Simulation summary

rhombohedral ScAl₅N₆ [R3], S(N) defect (site 4 of 4), 1 in 12 / HSE03 / calculated widest DOS gap near the Fermi level EF: 4.360 eV / calculated gap between the highest occupied and lowest unoccupied levels: 0.000 eV / net μ_spin per cell: 1 μB / maximum atom-resolved spin moment: 0.210 μB
tetragonal NbNO [I4₁md] / PBEsol / calculated bandgap: 1.07 eV; vs experimental value: NbNO (P21/c): band gap 2.1 eV (film)
SnSi7 [Cm], Ga substituting for Si (site 1 of 7), 7.14% Ga / PBEsol / cell length a: 13.16 Å / lattice constant b: 3.910 Å / c-axis lattice parameter: 6.874 Å / ΔV_atom/V_atom: 0.798 %
CoPd [P-6m2], (11-20) surface, 4.0 Å film / PBEsol / near-Fermi-level density of states (DOS, window half-width ≈ 0.2 eV): 1.385 states/eV per atom / spin polarisation in the vicinity of the Fermi level: -77.22 % / maximum atom-resolved spin moment: 2.038 μB
trigonal TiMoC [P3m1], Mo(Ti)⁰ defect, 27-atom cell / PBE / near-Fermi-level density of states (DOS, window half-width ≈ 0.4 eV): 0.548 states/eV per atom
orthorhombic Au₃Bi(100) surface [Pmmn], 4.6 Å film / PBEsol / work function Φ: 5.12 eV
CsBrF [I4/mmm] / PBEsol / formation energy per atom: -1.91 eV/atom
HfTaO4 [R-3m], (11-20) surface, 7.1 Å film / PW91 (remark: doubtful: it includes the strain energy of another functional's geometry) / specific surface energy: 0.99 J/m²
rhombohedral In₂Ga₂SbAs₃ [R3m], Ga(As)⁰ defect (next to 3 Ga and 1 In), 32-atom cell, from the pure elements / vdW-DF-cx (remark: doubtful: it includes the strain energy of another functional's geometry) / defect formation enthalpy ΔHf: 1.30 eV
2H-gallium antimonide(101̄0) surface, 7.6 Å film / MACE-MPA-0+D3(BJ) (machine-learned potential) / specific surface energy: 0.58 J/m²
trigonal MgZnSe₂(112̄0) surface [P3m1], 4.1 Å film / HSE06@PBE / calculated smallest valence-to-conduction band gap at the same k-point: 3.808 eV
4Hb-TaSe2 [P63/mmc], Bi substituting for Se (site 1 of 2), 1 in 24 / revTPSS / near-Fermi-level density of states (DOS, window half-width ≈ 0.4 eV): 0.540 states/eV per atom
trigonal HfZrTiN₃ [P3m1] / WC / near-Fermi-level density of states (DOS, window half-width ≈ 0.4 eV): 0.345 states/eV per atom
trigonal ScInAl₂N₄ [P3m1] / LDA / calculated widest DOS gap near the Fermi level EF: 1.587 eV / calculated gap between the highest occupied and lowest unoccupied levels: 1.587 eV
B2 iron rhodium(110) surface, 8.4 Å film / LDA / magnetization M: 2.05 μ_B/atom
Fe2CoNi [I-4m2] / PET-OMat-S (machine-learned potential) / formation energy per atom: 0.01 eV/atom
cubic KNa₃H₄ [Pm3̄m] / PET-OMAD-S (machine-learned potential) / modulus of rigidity (Hill average): 15.19 GPa / isotropic Young's modulus in the Voigt–Reuss–Hill (VRH) scheme: 35.84 GPa / enthalpy of mixing ΔH_mix from the Fm3̄m end members NaH and KH: 43.02 meV per atom / Poisson's ratio νH in the Hill approximation: 0.180 / polycrystalline longitudinal sound velocity: 5.200 km s⁻¹ / transverse elastic wave velocity in the polycrystal: 3.250 km s⁻¹
HfTa2W3C6 [Pm] / PBEsol / near-Fermi-level density of states (DOS, window half-width ≈ 0.4 eV): 0.359 states/eV per atom
tetragonal SiS2 [I-42d], (110) surface, 8.0 Å film / PBE / ionization potential (IP): 6.76 eV
orthorhombic Al₄PAs₂Sb [Pmm2], P(Sb)⁰ defect, 32-atom cell, from the pure elements / PBEsol+D3 (remark: doubtful: it includes the strain energy of another functional's geometry) / defect formation enthalpy ΔHf: -0.82 eV
TaNbP2 [Imm2] / PBEsol / K0: 211 GPa
orthorhombic ScIn₂AlN₄ [Cmmm] / PBEsol / cell length a: 6.323 Å / lattice constant b: 8.938 Å / c-axis lattice parameter: 3.178 Å
9R-zinc(II) sulfide(112̄0) surface [R3m], 3.7 Å film / LDA / ionization potential (IP): 6.37 eV; vs experimental value: ZnS (phase not stated): ionisation energy 7.5 eV (photothreshold)
rock-salt TiN [Fm-3m], (001) surface, 8.5 Å film / LDA / near-Fermi-level density of states (DOS, window half-width ≈ 0.2 eV): 0.571 states/eV per atom